Calculated properties

formula & space group & case & experimental value & functional & remark & highest-frequency Γ mode without LO–TO splitting [1/cm] \\
\hline
TiMo$_3$ & #225 & - & - & r²SCAN & without LO-TO splitting & 297 \\
Ni$_3$S & #63 & (001)-plane biaxial strain: +4.5% & - & PET-OMat-S (machine-learned potential) & without LO-TO splitting & 402 \\
TaPt & P4/mmm & - & - & GGA-PBEsol & without LO-TO splitting & 162 \\
zinc-blende CdTe & #216 & 1 GPa & CdTe (F-43m) at ambient pressure: highest zone-centre phonon = 141 cm⁻¹ (Raman scattering) & GGA-PBEsol & without LO-TO splitting & 147 \\
ZnAlSbTe & #160 & - & - & r²SCAN & without LO-TO splitting & 320 \\
LaTeF & #187 & - & - & GGA-PBEsol & without LO-TO splitting & 260 \\
TaCu$_2$Al & #123 & - & - & HSE & without LO-TO splitting & 281 \\
1T-TaS2 & P-3m1 & - & TaS2 (2H, P63/mmc): highest zone-centre phonon = 404 cm⁻¹ (single crystal, 300 K, Raman spectroscopy) & rVV10 & without LO-TO splitting & 359 \\
NaIrS2 & R3m & - & - & PET-MAD-S 1.6 (machine-learned potential) & without LO-TO splitting & 329 \\
Sc$_3$Zn & #139 & - & - & PET-OMat-S (machine-learned potential) & without LO-TO splitting & 246 \\
Ba4PbTeSe4 & I4/m & - & - & r²SCAN & without LO-TO splitting & 134 \\
FePt$_3$ & #139 & - & - & r²SCAN & without LO-TO splitting & 183 \\
TaNb$_5$S$_6$ & #162 & +3% biaxial strain parallel to (0001), zero out-of-plane strain & - & HSE & without LO-TO splitting & 359 \\
SiGe$_8$C & #160 & - & - & r²SCAN & without LO-TO splitting & 639 \\
Be$_2$Zn$_3$S$_4$Se & #119 & - & - & HSE & without LO-TO splitting & 598 \\
TaNb$_2$W$_2$Mo & #65 & - & - & GGA-PBEsol & without LO-TO splitting & 242 \\
BaZrSb2O8 & P-3m1 & - & - & r²SCAN & without LO-TO splitting & 924 \\
TaAlIr3 & Cmcm & - & - & r²SCAN & without LO-TO splitting & 340 \\
Ba$_2$FeSbO$_6$ & #225 & - & - & r²SCAN & not the ground state; without LO-TO splitting & 705 \\
Mo2Si3C5 & R3m & - & - & SevenNet-l3i5 (machine-learned potential) & without LO-TO splitting & 905 \\
CrNi$_2$Ag & #123 & 10 GPa & - & MACE-MPA-0 (machine-learned potential) & without LO-TO splitting & 285 \\
H6 Mn1 Na3 & R$\bar{3}$, #148 & -3.6% (11$\bar{2}$0) biaxial strain, out-of-plane dimension fixed & - & r²SCAN & without LO-TO splitting & 1869 \\
BaPb$_3$S$_4$ & #65 & - & - & r²SCAN & without LO-TO splitting & 251 \\
Cs$_4$AuCuAs$_2$ & #12 & uniaxial [100] strain of +1.5%, laterally clamped & - & GGA-PBEsol & without LO-TO splitting & 263 \\
ordered Sn$_{0.2}$Ge$_{0.4}$Si$_{0.4}$ & #160 & - & - & PET-OMAD-S (machine-learned potential) & without LO-TO splitting & 379 \\
RbLiI2 & Cmcm & - & - & r²SCAN & without LO-TO splitting & 310 \\
CsSrAs & #129 & - & - & GGA-PBEsol & without LO-TO splitting & 154 \\
Ta3Ir & Pm-3n & - & - & DFT-LDA & without LO-TO splitting & 269 \\
Mg$_6$HgSe$_3$Te$_4$ & #160 & - & - & MACE-MPA-0 (machine-learned potential) & without LO-TO splitting & 280 \\
Sn$_2$HfSiO$_8$ & #35 & - & - & PET-OMAD-S (machine-learned potential) & without LO-TO splitting & 795 \\
CsScO2 & R-3m & - & - & GGA-PBEsol & without LO-TO splitting & 495 \\
HfAsSb & #129 & - & - & PET-MAD-S 1.6 (machine-learned potential) & without LO-TO splitting & 212 \\